Computed values

compound & space group & system & expt. & functional & remark & result \\
\hline
hexagonal TaHfC$_{2}$ & P-6, No. 174 & on the lattice of TaNbC2 & - & r2SCAN & - & mean density of states in a window of roughly ±0.4 eV centred on E$_{F}$ 0.481 states/eV per atom \\
trigonal RuMoN$_{2}$ & P3m1, No. 156 & - & - & SevenNet-l3i5 (machine-learned potential) & - & V/N 10.5 Å³/atom \\
cubic PdMnSb & F-43m, No. 216 & on the lattice of NiMnSb & - & PBEsol & - & nearest-neighbor distance averaged over all atoms 2.520 angstrom; ⟨d$_{NN}$⟩ (Pd site, 8-fold coordination) 2.520 angstrom \\
tetragonal RhPtAl$_{2}$ & P4/mmm, No. 123 & - & - & r2SCAN+rVV10 & - & computed bandgap energy 0.00 eV \\
MoP & P-6m2 & - & - & PW91 & - & mean density of states in a window of roughly ±0.2 eV centred on E$_{F}$ 0.405 states/eV per atom; ⟨v$_{F}$⟩ 6.018 10⁵ m/s \\
hexagonal ZrN & P6$_{3}$/mmc, No. 194 & -1% biaxial strain in the (11-20) plane & unstrained ZrN (Fm-3m): volume = 11.99 Å³/atom (diffraction) & PET-MAD-S 1.6 (machine-learned potential) & - & V/N 11.8 Å³/atom \\
hexagonal ZrNi & P-6m2, No. 187 & at 7.5 GPa & - & PET-MAD-S 1.6 (machine-learned potential) & - & H − H(P4/nmm) 216.5 meV per atom \\
tetragonal La$_{2}$Ag$_{4}$MgIn & P4/mmm, No. 123 & - & - & r2SCAN+rVV10 & - & mean density of states in a window of roughly ±0.2 eV centred on E$_{F}$ 0.681 states/eV per atom \\
Zn4SnSiO8 & I-4 & -1.5% biaxial strain in the (110) plane, other dimensions held & - & PBEsol & - & nearest-neighbor distance averaged over all atoms 1.826 angstrom; shortest Zn nearest-neighbour distance 1.918 angstrom; longest Zn bond length in the first coordination shell 1.978 angstrom \\
orthorhombic LiAsCr$_{4}$O$_{8}$ & Imm2, No. 44 & - & - & PBEsol & doubtful: differences from other cells or methods may come from unequal k-meshes, smearings or other settings & maximum atom-resolved spin moment 2.256 μB \\
Sn3N4 & I-43d & at 20 GPa & - & PET-OMAD-S (machine-learned potential) & - & V/N 11.3 Å³/atom \\
NiAs-type CrTe & - & spins alternating (0001) planes & CrTe (NiAs type, P63/mmc): a = 3.981, c = 6.211 Å & PBEsol & - & lattice parameter a 4.051 angstrom; lattice constant c 5.872 angstrom; volumetric mass density 7.148 g cm⁻³; nearest-neighbor distance averaged over all atoms 2.761 angstrom \\
trigonal PdNi$_{3}$Si$_{2}$ & P-3m1, No. 164 & - & - & WC & - & mean density of states in a window of roughly ±0.2 eV centred on E$_{F}$ 0.554 states/eV per atom \\
rhombohedral BaCaF$_{2}$Br$_{2}$ & R3m, No. 160 & - & - & LAK & - & computed smallest direct gap 5.256 eV \\
monoclinic Cu$_{4}$SiCO$_{6}$ & C2, No. 5 & - & - & HSE03 & - & computed bandgap energy 2.77 eV \\
trigonal Cu$_{2}$InAlSe$_{4}$ & P-3m1, No. 164 & +0.75% uniaxial strain along [11-20] & - & PBE & - & electron effective mass 0.13 m_0 \\